Computed values

the RPA on formation and cohesion (on r2SCAN's orbitals) gives SrBr$_{2}$ in #136 a formation energy from exact exchange plus RPA correlation (EXX+RPA) of -2.41 eV atom⁻¹ and an atomisation energy per atom within the random phase approximation (RPA) of 3.69 eV atom⁻¹. Experiment gives SrBr2 (P4/n) a formation enthalpy of -717.97 kJ/mol (298 K) and a cohesive energy of 264.7 kcal/mol.
the RPA on formation and cohesion (on r2SCAN's orbitals) predicts that Sr4HfTiO8 in Pbam (remark: from hcp Ti) has a formation energy from exact exchange plus RPA correlation (EXX+RPA) of -3.30 eV atom⁻¹.
the RPA on formation and cohesion (on r2SCAN's orbitals) predicts that LiBC in #194 has a formation energy from exact exchange plus RPA correlation (EXX+RPA) of -0.47 eV atom⁻¹ and an atomisation energy per atom within the random phase approximation (RPA) of 5.18 eV atom⁻¹.
the RPA on formation and cohesion (on r2SCAN's orbitals) predicts that ScCuSi in #189 has a formation energy from exact exchange plus RPA correlation (EXX+RPA) of -0.64 eV atom⁻¹ and an atomisation energy per atom within the random phase approximation (RPA) of 4.53 eV atom⁻¹.
the RPA on formation and cohesion (on r2SCAN's orbitals) gives RuB$_{4}$ in #137 a formation energy from exact exchange plus RPA correlation (EXX+RPA) of 0.01 eV atom⁻¹ and an atomisation energy per atom within the random phase approximation (RPA) of 5.78 eV atom⁻¹.
the RPA on formation and cohesion (on r2SCAN's orbitals) predicts that Rb$_{2}$LiSc$_{3}$S$_{6}$ in #164 has a formation energy from exact exchange plus RPA correlation (EXX+RPA) of -2.01 eV atom⁻¹.
the RPA on formation and cohesion (on r2SCAN's orbitals) predicts that ordered Ba$_{0.5}$Sr$_{0.5}$In$_{2}$ in #44 (remark: from fcc In) has a formation energy from exact exchange plus RPA correlation (EXX+RPA) of -0.51 eV atom⁻¹.
the RPA on formation and cohesion (on r2SCAN's orbitals) predicts that Ta$_{3}$Ru$_{5}$ in #65 has a formation energy from exact exchange plus RPA correlation (EXX+RPA) of -0.33 eV atom⁻¹ and an atomisation energy per atom within the random phase approximation (RPA) of 7.47 eV atom⁻¹.
the RPA on formation and cohesion (on r2SCAN's orbitals) gives TaO$_{2}$F in #152 a formation energy from exact exchange plus RPA correlation (EXX+RPA) of -3.14 eV atom⁻¹ and an atomisation energy per atom within the random phase approximation (RPA) of 6.56 eV atom⁻¹.
the RPA on formation and cohesion (on r2SCAN's orbitals) predicts that B2 ScCu in Pm-3m has a formation energy from exact exchange plus RPA correlation (EXX+RPA) of -0.27 eV atom⁻¹ and an atomisation energy per atom within the random phase approximation (RPA) of 3.86 eV atom⁻¹.
the RPA on formation and cohesion (on r2SCAN's orbitals) gives CuMgCdInSe$_{4}$ in #82 a formation energy from exact exchange plus RPA correlation (EXX+RPA) of -0.84 eV atom⁻¹ and an atomisation energy per atom within the random phase approximation (RPA) of 3.04 eV atom⁻¹.
the RPA on formation and cohesion (on r2SCAN's orbitals) gives (CO$_{2}$)$_{3}$(Cl$_{2}$) in #167 a formation energy from exact exchange plus RPA correlation (EXX+RPA) of -1.13 eV atom⁻¹ and an atomisation energy per atom within the random phase approximation (RPA) of 4.62 eV atom⁻¹.
the RPA on formation and cohesion (on r2SCAN's orbitals) gives ordered GaAs$_{0.75}$P$_{0.25}$ in #215 (remark: from grey As) a formation energy from exact exchange plus RPA correlation (EXX+RPA) of -0.45 eV atom⁻¹.
the RPA on formation and cohesion (on r2SCAN's orbitals) gives SrLaYHfO6 in P21 a formation energy from exact exchange plus RPA correlation (EXX+RPA) of -3.71 eV atom⁻¹.
the RPA on formation and cohesion (on r2SCAN's orbitals) predicts that LaNiSb in #194 has a formation energy from exact exchange plus RPA correlation (EXX+RPA) of -0.93 eV atom⁻¹.
the RPA on formation and cohesion (on r2SCAN's orbitals) gives Sc$_{2}$NiPt in #225 a formation energy from exact exchange plus RPA correlation (EXX+RPA) of -0.88 eV atom⁻¹ and an atomisation energy per atom within the random phase approximation (RPA) of 5.31 eV atom⁻¹.
the RPA on formation and cohesion (on r2SCAN's orbitals) predicts that LiF in #194 has a formation energy from exact exchange plus RPA correlation (EXX+RPA) of -3.12 eV atom⁻¹ and an atomisation energy per atom within the random phase approximation (RPA) of 4.20 eV atom⁻¹. Experiment gives LiF (Fm-3m) a formation enthalpy of -145.6 kcal/mol (from solid metal and gaseous halogen) and a cohesive energy of 204 kcal/mol, or 4.42 eV per atom (six-coordinate structure).
the RPA on formation and cohesion (on r2SCAN's orbitals) gives LiSc$_{2}$O$_{3}$ in #63 a formation energy from exact exchange plus RPA correlation (EXX+RPA) of -3.19 eV atom⁻¹ and an atomisation energy per atom within the random phase approximation (RPA) of 5.97 eV atom⁻¹.
the RPA on formation and cohesion (on r2SCAN's orbitals) gives AlSi$_{2}$C$_{2}$N in #36 a formation energy from exact exchange plus RPA correlation (EXX+RPA) of -0.73 eV atom⁻¹ and an atomisation energy per atom within the random phase approximation (RPA) of 5.92 eV atom⁻¹.
the RPA on formation and cohesion (on r2SCAN's orbitals) predicts that Ca2(BO3)F in Pnma has a formation energy from exact exchange plus RPA correlation (EXX+RPA) of -3.40 eV atom⁻¹ and an atomisation energy per atom within the random phase approximation (RPA) of 5.79 eV atom⁻¹.
the RPA on formation and cohesion (on r2SCAN's orbitals) predicts that K2PtCl6-type K$_{2}$SiH$_{6}$ has a formation energy from exact exchange plus RPA correlation (EXX+RPA) of -0.23 eV atom⁻¹.
the RPA on formation and cohesion (on r2SCAN's orbitals) gives Sc$_{3}$Ir$_{3}$SiP$_{2}$ in #189 a formation energy from exact exchange plus RPA correlation (EXX+RPA) of -1.27 eV atom⁻¹ and an atomisation energy per atom within the random phase approximation (RPA) of 6.24 eV atom⁻¹.
the RPA on formation and cohesion (on r2SCAN's orbitals) predicts that Ca$_{4}$P$_{2}$Te in #122 has a formation energy from exact exchange plus RPA correlation (EXX+RPA) of -1.42 eV atom⁻¹ and an atomisation energy per atom within the random phase approximation (RPA) of 3.58 eV atom⁻¹.
the RPA on formation and cohesion (on r2SCAN's orbitals) gives rock-salt BaO in Fm-3m a formation energy from exact exchange plus RPA correlation (EXX+RPA) of -2.81 eV atom⁻¹ and an atomisation energy per atom within the random phase approximation (RPA) of 4.93 eV atom⁻¹. In experiments on BaO (Fm-3m), the formation enthalpy is -553.5 kJ/mol and the cohesive energy is 983 kJ/mol (298.15 K, enthalpy of atomisation at 298 K).
the RPA on formation and cohesion (on r2SCAN's orbitals) predicts that MgB$_{2}$C$_{3}$ in #15 has a formation energy from exact exchange plus RPA correlation (EXX+RPA) of -0.18 eV atom⁻¹ and an atomisation energy per atom within the random phase approximation (RPA) of 5.82 eV atom⁻¹.
the RPA on formation and cohesion (on r2SCAN's orbitals) predicts that La$_{3}$AlO in #221 has a formation energy from exact exchange plus RPA correlation (EXX+RPA) of -1.39 eV atom⁻¹.
the RPA on formation and cohesion (on r2SCAN's orbitals) gives SiB$_{2}$CS$_{2}$ in #160 a formation energy from exact exchange plus RPA correlation (EXX+RPA) of -0.43 eV atom⁻¹ and an atomisation energy per atom within the random phase approximation (RPA) of 5.14 eV atom⁻¹.
the RPA on formation and cohesion (on r2SCAN's orbitals) predicts that dzharkenite (FeSe$_{2}$) has a formation energy from exact exchange plus RPA correlation (EXX+RPA) of -0.41 eV atom⁻¹ and an atomisation energy per atom within the random phase approximation (RPA) of 3.40 eV atom⁻¹. In experiments on FeSe2 (Pnnm), the formation enthalpy is -109 kJ/mol (give or take 0.052, at 298 K).
the RPA on formation and cohesion (on r2SCAN's orbitals) predicts that B$_{6}$As in #166 (remark: from grey As) has a formation energy from exact exchange plus RPA correlation (EXX+RPA) of -0.22 eV atom⁻¹.
the RPA on formation and cohesion (on r2SCAN's orbitals) predicts that Ni6GeSb in Fm-3m has a formation energy from exact exchange plus RPA correlation (EXX+RPA) of -0.15 eV atom⁻¹ and an atomisation energy per atom within the random phase approximation (RPA) of 4.17 eV atom⁻¹.
the RPA on formation and cohesion (on r2SCAN's orbitals) predicts that calcite-type MgCO$_{3}$ has a formation energy from exact exchange plus RPA correlation (EXX+RPA) of -2.24 eV atom⁻¹ and an atomisation energy per atom within the random phase approximation (RPA) of 5.41 eV atom⁻¹. Experimentally, MgCO3 (R-3c) has a formation enthalpy of -1096.2 kJ/mol (magnesite, 298 K) and a cohesive energy of 2725 kJ/mol (standard enthalpy of atomisation).
the RPA on formation and cohesion (on r2SCAN's orbitals) predicts that KMoO$_{2}$ in #166 (remark: from bcc Mo and O2 molecules) has a formation energy from exact exchange plus RPA correlation (EXX+RPA) of -1.63 eV atom⁻¹.